Computed values

compound; space group; system; functional; remark; result; lab value
HAlSeO5; C2/c; -; MACE-MPA-0 (machine-learned potential); -; "shear modulus (Hill average) 44.10 GPa; Young's modulus (Hill average) 107.3 GPa; Poisson's ratio (Hill average) 0.217; longitudinal speed of sound in a polycrystal 5.950 km/s; transverse speed of sound in a polycrystal 3.579 km/s; elastic Debye temperature 525.6 K"; -
NiCu10Al3; P3m1; at 12 GPa; r²SCAN; doubtful; density of states within about 0.4 eV of the Fermi level 0.362 states/eV per atom; -
NbSTe; F-43m; -; PBEsol+DMFT; -; "largest lasting moment of a d shell in the paramagnet 0.108 μB; largest instantaneous moment of a d shell 1.712 μB; mass enhancement of the quasiparticles 1.050"; -
Hf2IrPdSi2; P2_1/m; -; r²SCAN; -; "density 12.43 g/cm³; mean distance to the nearest neighbour 2.542 Å"; -
MgGa2GeO6; R-3; -; TASK; -; median energy of the optical transitions 12.94 eV; -
VRhPd6; P4/mmm; -; GGA-PBEsol; -; "density 11.56 g/cm³; mean distance to the nearest neighbour 2.698 Å; lattice constant a 5.458 Å; lattice constant c 3.821 Å; mean distance from the V site to its 12 nearest neighbours 2.705 Å"; -
ordered FeSi0.5Ge0.5; P2_1; -; GGA-PBEsol; -; magnetic moment 0.45 μB/atom; FeSi0.5Ge0.5 (alloy, cubic FeSi type, P213): saturation moment per atom 0.1 μB (polycrystal, 5 K, spontaneous moment, SQUID magnetometry)
Sc4Mn2Fe2Si3Ge; Pm; -; r²SCAN; -; volume 16.3 Å³/atom; -
ZrTiPd2Si4; Pm; +1.5% biaxial strain in the (001) plane; PET-OMat-S (machine-learned potential); -; "energy relative to the unstrained cell 3.741 meV/atom; mean in-plane stress, positive in tension 2.430 GPa"; -
Rh8Co; I4/mmm; at 8 GPa; GGA-PBEsol; doubtful; largest spin moment on one atom 1.338 μB; -
C7H4NiO2S7; C2/c; at 1 GPa; HSE06+D3(BJ); -; calculated band gap 0.82 eV; -
Ta5W3N6; C2/m; -; HSE; -; calculated band gap 0.00 eV; -
Mg2SiGeP2As2; P1; P1 order with 58% unlike pairs; MS1; -; hole mass (harmonic mean over directions) 0.340 m_e; -
Sc2GeO5; C2/c; +2% uniaxial strain along [010], other dimensions held; SG4; -; calculated band gap 4.14 eV; -
AsS; C2/c; -; r2SCAN+rVV10; doubtful: it includes the strain energy of another functional's geometry; formation energy -0.20 eV/atom; formation enthalpy -33.6 kJ/mol (at 298 K, by fluorine bomb calorimetry)
bixbyite In2O3; Ia-3; -; HSE; -; calculated band gap 2.57 eV; band gap 2.8 eV (cubic)
Si3CSe8; C2; -; vdW-DF2; -; electron effective mass 1.03 m_e; -
ScAl3BN5; R3m; -; mBJ; -; electron effective mass 3.04 m_e; -
C4N4O4Ge; P2_1/c; on the lattice of C4N4O4Si; B3LYP; -; calculated smallest direct gap 7.109 eV; -
TiCoAg; I4mm; at 7.5 GPa; HSE; -; density of states within about 0.2 eV of the Fermi level 0.102 states/eV per atom; -
AlNbO4; Cmcm; on the lattice of AlVO4; HSE; -; calculated band gap 5.10 eV; -
rock-salt GaN; -; -0.75% biaxial strain in the (110) plane; N12; -; calculated band gap 0.84 eV; unstrained GaN (2H, P63mc): band gap 3.39 eV (direct)
C15 HfFe2; Fd-3m; -; PET-OMat-S (machine-learned potential); -; "shear modulus (Hill average) 66.10 GPa; Young's modulus (Hill average) 166.2 GPa; elastic constant C11 187.2 GPa; elastic constant C12 77.48 GPa; elastic constant C44 74.87 GPa; Poisson's ratio (Hill average) 0.257"; -
LaNaSeSO8; P3m1; -; HSE; -; calculated band gap 6.00 eV; -